According to DFT-HSE06, Rb3PuBr6 (P2_1/c, #14) has a calculated band gap E_g of 3.61 eV.
At the DFT-r2SCAN level, Mg3Pt4Si2 (C2/m) shows an ε″ (interband, 0.5 eV) of 60, an ε″ (interband, 0.75 eV) of 64, an ε″ (interband, 1 eV) of 41, an ε″ (interband, 1.25 eV) of 31, an ε″ (interband, 1.5 eV) of 23 and an ε″ (interband, 2 eV) of 18.
At the DFT-r2SCAN level, silver antimony diselenide (AgSbSe2) (I4_1/amd, #141) shows a free-carrier plasma frequency of 1.96 eV, a v_F,rms of 5.63 ×10⁵ m/s, a ρλ of 79.0 ×10⁻¹⁶ Ω m², a minimum unscreened plasma frequency of 0.72 eV, a maximum Drude plasma frequency of 2.34 eV and a product of resistivity and electron mean free path along the most favourable axis of 56.4 ×10⁻¹⁶ Ω m².
At the DFT-r2SCAN level, GaZrSbO6 (P4_2nm, #102) shows an in-plane (ab) electron effective mass of 0.53 m_0 and a c-axis electron effective mass of 0.42 m_0.
At the DFT-r2SCAN level, Hf3Ru4Ge (Pmmm, #47) shows a real part ε_1 of the complex permittivity for 633 nm light of 12 and an imaginary part of the dielectric function at 633 nm of 20.
According to DFT-r2SCAN, Y5Ru2Sn (I4/mcm, #140) has a free-carrier plasma frequency of 2.35 eV, a v_F,rms of 2.63 ×10⁵ m/s, a ρλ of 25.6 ×10⁻¹⁶ Ω m², a minimum unscreened plasma frequency of 2.22 eV, a maximum Drude plasma frequency of 2.59 eV and a product of resistivity and electron mean free path along the most favourable axis of 20.6 ×10⁻¹⁶ Ω m².
At the DFT-r2SCAN level, Pd4PtBi2 (C2/m, #12) shows a minimum palladium–bismuth bond distance d_min of 2.82 Å, a nearest-neighbour Pd–Pd distance of 2.85 Å and a minimum platinum–bismuth bond distance d_min of 2.87 Å.
According to DFT-HSE06, Cs2Th2S5 (Cmce) has a calculated band gap E_g of 1.96 eV.
According to DFT-r2SCAN, HfZnAl (P63/mmc) has an E_f of -0.41 eV per atom.
At the r2SCAN+rVV10 level, CsTlNpSe3 (P2_1/m, #11) shows a Bader partial charge averaged over Cs sites of 0.78 e, a Bader partial charge averaged over Tl sites of 0.48 e, a Bader partial charge averaged over Np sites of 1.90 e and a Bader partial charge averaged over Se sites of -1.05 e.
At the r2SCAN+rVV10 level, LiAu(IO3)4 (P-1, #2) shows a conduction-band effective mass of 4.40 m_0.
At the DFT-r2SCAN level, ThCu5In (Pnma, #62) shows an abs(C_Q) for In of 108 MHz and a highest In NQR frequency of 17.9 MHz.
According to r2SCAN+rVV10 shifted to the HSE06 gap, TlScP2Se7 (C2, #5) has a refractive index approximately perpendicular to (001) at a wavelength of 589 nm of 2.82, a refractive index at 589 nm for light polarized along b of 2.82 and a principal refractive index at 589 nm (3° from a) of 3.05.
At the r2SCAN+U level, Cs2CeCo2O6 (R-3m) shows a magnetization M of 0.00 μB/atom.
At the DFT-HSE06 level, coronene (C24H12) (P2_1/c, #14) shows a calculated minimum direct energy gap of 3.12 eV and a calculated E_gap with SO coupling of 2.97 eV. Experimentally, C24H12 (P21/c) has an optical gap of 2.8 eV (film, 100 nm, electron energy-loss spectroscopy).
According to DFT-r2SCAN, CoPd3 (Pm-3m, #221) has an ε″ (interband, 3 eV) of 12 and an ε″ (interband, 5 eV) of 5.1.
According to DFT-r2SCAN, K2SbO2(PO4) (Pnma, #62) has an E_f of -2.15 eV per atom.
At the DFT-r2SCAN level, Ag5AuF8 (I-4, #82) shows a minimum gold–fluorine bond distance d_min of 1.96 Å and a minimum silver–fluorine bond distance d_min of 2.31 Å.
At the DFT-r2SCAN level, Hf2MnSi2 (C2/m, #12) shows a Mn-site V_zz of -2.36 ×10²¹ V/m², an electric field gradient asymmetry η at the manganese nucleus of 0.31, an abs(C_Q) for Mn of 18.8 MHz and a highest Mn NQR frequency of 5.54 MHz.
According to DFT-r2SCAN, CaAg4Au4 (I4/mmm, #139) has a resistivity–mean free path product along the worst axis of 15.7 ×10⁻¹⁶ Ω m².
At the r2SCAN+U level, Cs3UF6 (C2/m, #12) shows a volume of 25.5 Å³ per atom.
At the DFT-r2SCAN level, NaPuAsO (P4/nmm) shows a volume of 18.9 Å³ per atom.
According to r2SCAN shifted to the HSE06 gap, Ag2Cr2O7 (P-1) has a refractive index extrapolated to infinite wavelength of 2.50, an ε_∞ of 6.27, an index of refraction n for 589 nm light of 2.86, a long-wavelength birefringence of 0.394, a Δn(589 nm) of 0.657 and a direct-transition absorption onset at α = 1 × 10⁴ cm⁻¹ of 2.56 eV.
At the DFT-r2SCAN level, Mg2ZrPd2 (Cmmm, #65) shows a volume of 19.0 Å³ per atom.
According to r2SCAN+rVV10, Rb4AuBr7 (C2/m, #12) has an electronic density of states at the Fermi level N(E_F) of 0.063 per eV per atom.
According to r2SCAN+U+rVV10, RbMgFe2Br8 (P1, #1) has a volume of 30.1 Å³ per atom.
At the DFT-r2SCAN level, Ta2VB4 (Immm) shows a resistivity–mean free path product along the worst axis of 13.0 ×10⁻¹⁶ Ω m² and a transport spin polarization of -3 %.
At the r2SCAN+rVV10 level, KBiCdCl6 (P-31c, #163) shows a basal-plane hole effective mass of 19 m_0 and a m*_h,∥c of 22 m_0.
At the r2SCAN+rVV10 level, Rb3NaNp3S8 (R-3m, #166) shows a Bader partial charge averaged over Rb sites of 0.82 e, a Bader partial charge averaged over Na sites of 0.86 e, a Bader partial charge averaged over Np sites of 2.04 e and a Bader partial charge averaged over S sites of -1.18 e.
At the r2SCAN shifted to the HSE06 gap level, KAgNpS3 (Cmcm, #63) shows a refractive index extrapolated to infinite wavelength of 2.40, an ε_∞ of 5.74, an index of refraction n for 589 nm light of 2.82, a long-wavelength birefringence of 0.322, a Δn(589 nm) of 0.742 and a direct-transition absorption onset at α = 1 × 10⁴ cm⁻¹ of 2.06 eV.
According to DFT-r2SCAN, Ca2Pt4Ga3Si (P-4m2) has a Bader partial charge averaged over Ca sites of 1.46 e, a Bader partial charge averaged over Pt sites of -1.31 e, a Bader partial charge averaged over Ga sites of 0.52 e and a Bader partial charge averaged over Si sites of 0.77 e.
According to DFT-r2SCAN, Rb2CuV2O4(PO4)2 (P2_1/c, #14) has a conduction-band effective mass of 31.00 m_0.